DFT results

compound & symmetry & system & functional & volume [Å³/atom] & lab value \\
\hline
Sr₂GeTe₂F₂ & P4̄m2, no. 115 & - & PET-MAD-S 1.6 (machine-learned potential) & 26.1 & - \\
LiBiS₂ & R3̄m, no. 166 & under biaxial strain of -1.5% in the (0001) plane & r2SCAN meta-GGA & 21.0 & - \\
lanthanum disilicide & P6/mmm, no. 191 & - & r2SCAN+SOC & 21.7 & - \\
ordered Cd₀.₂₅Zn₀.₇₅Se & R3m, no. 160 & under biaxial strain of -1.2% in the (112̄0) plane & r2SCAN+D3(BJ) & 23.5 & - \\
HfAuAg & I4mm, no. 107 & - & DFT (PBEsol) & 17.9 & - \\
stannite-type Cu₂CdSnTe₄ & - & -1.6% strain applied along the [001] axis & MACE-MPA-0 (machine-learned potential) & 31.1 & - \\
InGa₃Al₃N₇ & R3m, no. 160 & - & PET-OMAD-S (machine-learned potential) & 11.6 & - \\
LuWN₃ & P2₁/m, no. 11 & - & r2SCAN meta-GGA & 14.8 & - \\
potassium germyl & R3m, no. 160 & - & r2SCAN meta-GGA & 17.1 & - \\
TaWMo₂N₄ & P3̄m1, no. 164 & under 3 GPa & r2SCAN-L & 10.2 & - \\
ZrPt₄Sn & F4̄3m, no. 216 & - & DFT-LDA & 17.0 & - \\
strontium aluminum niobate & I4/m, no. 87 & -2.4% strain applied along the [110] axis & MACE-MPA-0+D3(BJ) (machine-learned potential) & 11.8 & - \\
bixbyite indium(III) oxide & - & - & r2SCAN meta-GGA & 13.1 & volume 12.94 Å³/atom (diffraction) \\
MoCo₃ & Pmmn, no. 59 & - & SevenNet-0 (machine-learned potential) & 11.6 & MoCo3 (P63/mmc): volume 11.69 Å³/atom (diffraction) \\
CsRbThGeS₄ & P2/m, no. 10 & - & HSE06 hybrid DFT & 29.3 & - \\
chalcopyrite zinc silicon phosphide & I4̄2d, no. 122 & - & MACE-MPA-0+D3(BJ) (machine-learned potential) & 19.0 & - \\
InAl3P2SbAs & Amm2 & - & PET-MAD-S 1.6 (machine-learned potential) & 24.4 & - \\
NiSn & P6₃/mmc, no. 194 & +1.5% strain applied along the [0001] axis & DFT-LDA & 16.4 & unstrained NiSn (P63/mmc): volume 18.18 Å³/atom (diffraction) \\
Be₃ZnSe₄ & P4̄3m, no. 215 & - & PET-OMAD-S (machine-learned potential) & 18.2 & - \\
A15 V₃Sn & - & - & r2SCAN+D3(BJ) & 14.7 & volume 15.23 Å³/atom (diffraction) \\
ZrHf₂SSe₅ & P3m1, no. 156 & -1% strain applied along the [112̄0] axis & r2SCAN+rVV10 & 24.7 & - \\
CaYSeS & R3m, no. 160 & - & r2SCAN+SOC & 23.3 & - \\
AgNi₂Ga & P4/mmm, no. 123 & - & HISS & 12.8 & - \\
TaW₂VP₄ & P6̄m2, no. 187 & - & DFT (PBEsol) & 14.2 & - \\